| crystal | space group | case | theory | remark | result | measured |
|---|---|---|---|---|---|---|
| EuZnSi | Immm, No. 71 | - | MACE-MPA-0 (machine-learned potential) | - | bulk modulus B 54 GPa | - |
| K5RbS6 | Amm2, No. 38 | (100) in-plane biaxial strain of -4.5% | DFT (PBE) | without LO-TO splitting | highest Γ-point phonon frequency 477 1/cm | - |
| Pb2TiSnO6 | P4/mmm, No. 123 | at 10 GPa | PET-OMat-S (machine-learned potential) | - | volume 12.6 Å³/atom | - |
| Ge5Si9 | R3m, No. 160 | +1.5% [0001] uniaxial strain | DFT (PBE) | - | volume 21.7 Å³/atom | - |
| wurtzite ZnO | P63mc | +0.5% uniaxial strain along [0001] | DFT (PBE) | - | strain averaged over the two transverse directions -0.158 % | - |
| CsCl-type CsBr | - | - | DFT-LDA | - | volume 35.6 Å³/atom | - |
| BaZrSb6 | C2/m, No. 12 | (001) in-plane biaxial strain of -1.2% | RPBE | - | electronic DOS in a window of about ±0.2 eV centered on the Fermi energy 0.297 states/eV per atom | - |
| Sr2HfZrO6 | P4/mmm, No. 123 | - | PET-MAD-S 1.6 (machine-learned potential) | - | volume 14.1 Å³/atom | - |
| HfTaNb2C4 | Cmmm, No. 65 | at 1.5 GPa | DFT (PBE) | - | calculated E_gap 0.00 eV | - |
| SiGe | Imm2, No. 44 | (100) in-plane biaxial strain of -2.25% | DFT (PBE) | without LO-TO splitting | highest Γ-point phonon frequency 498 1/cm | Si0.5Ge0.5 (diamond-type random alloy, Fd-3m): highest zone-centre phonon = 490 cm⁻¹ (film, 300 K, Raman scattering) |
| YSc2Al2Sb5 | R3m, No. 160 | - | MACE-MPA-0 (machine-learned potential) | - | lowest optical-branch frequency at the BZ center (negative for an imaginary mode) 42.18 1/cm | - |
| Re3Mn3In2C2 | P4mm, No. 99 | - | r2SCAN meta-GGA | not the ground state | electronic DOS in a window of about ±0.2 eV centered on the Fermi energy 0.613 states/eV per atom; degree of spin polarisation around EF -32.32 %; largest atomic spin magnetic moment 3.167 Bohr magnetons | - |